Crystal & Symmetry & Method & Result & experiment \\
\hline
Ba$_3$BiBO$_3$ & P6$_3$/mmc, #194 & hybrid DFT (HSE06) & calculated min. direct gap 2.36 eV; calculated band gap with SOC 1.94 eV; volumetric mass density 5.60 g/cm3; decomposition energy (negative if stable) -37 meV per atom & - \\
Ag$_2$MgGeSe$_4$ & P$\bar{4}$2m, #111 & hybrid DFT (HSE06) & calculated min. direct gap 0.93 eV & - \\
gamma-In$_2$Se$_3$ & - & HSE06+D3 & calculated min. direct gap 1.97 eV; calculated band gap with SOC 1.88 eV; volumetric mass density 5.62 g/cm3; decomposition energy (negative if stable) -23 meV per atom & band gap = 1.81 eV (γ), band gap = 2.0 eV (γ, approximate); In2Se3 (hexagonal): density = 5.8 g/cm³ (298 K) \\
CaLuCuS3 & Pnma & hybrid DFT (HSE06) & calculated min. direct gap 2.27 eV & - \\
half-Heusler TiRhSb & F$\bar{4}$3m, #216 & hybrid DFT (HSE06) & calculated min. direct gap 2.38 eV; calculated band gap with SOC 1.43 eV & - \\
CuPt-type In$_{0.5}$Ga$_{0.5}$P & - & hybrid DFT (HSE06) & calculated min. direct gap 1.54 eV; calculated band gap with SOC 1.50 eV & band gap = 1.8 eV (CuPt-ordered, 298 K, spontaneously ordered sample, approximate value), band gap = 1.8 eV (spontaneously ordered sample, approximate value) \\
indium selenide InSe & P$\bar{3}$m1, #164 & hybrid DFT (HSE06) & calculated min. direct gap 0.72 eV; calculated band gap with SOC 0.70 eV & InSe (rhombohedral, R3m): smallest direct gap = 1.35 eV; InSe (γ): band gap = 1.25 eV (direct, bulk) \\
strontium zirconium nitride SrZr$_4$N$_6$ & P2/m, #10 & DFT (r2SCAN) & calculated min. direct gap 1.80 eV & - \\
Na$_2$SeS$_4$ & P2$_1$2$_1$2, #18 & rev-vdW-DF2 & calculated min. direct gap 1.64 eV & - \\
Ge$_2$SiN$_4$ & P2$_1$/m, #11 & hybrid DFT (HSE06) & calculated min. direct gap 4.55 eV & - \\
ordered GaSb$_{0.5}$P$_{0.5}$ & Pna2$_1$, #33 & hybrid DFT (HSE06) & calculated min. direct gap 1.42 eV; calculated band gap with SOC 1.29 eV & - \\
Na$_3$Ga$_2$(PO$_4$)$_3$ & Ia$\bar{3}$d, #230 & hybrid DFT (HSE06) & calculated min. direct gap 6.48 eV & - \\
VO$_2$(IO$_3$) & P2, #3 & hybrid DFT (HSE06) & calculated min. direct gap 2.23 eV & - \\
copper tantalum oxide CuTaO$_3$ & C2/m, #12 & hybrid DFT (HSE06) & calculated min. direct gap 2.93 eV & CuTaO3 (R-3c): band gap = 2.23 eV (powder, diffuse reflectance) \\
NaScSiO$_4$ & Pnma, #62 & hybrid DFT (HSE06) & calculated min. direct gap 6.47 eV & - \\
barium ruthenium oxide BaRu$_2$O$_6$ & P$\bar{3}$1m, #162 & hybrid DFT (HSE06) & calculated min. direct gap 2.27 eV & - \\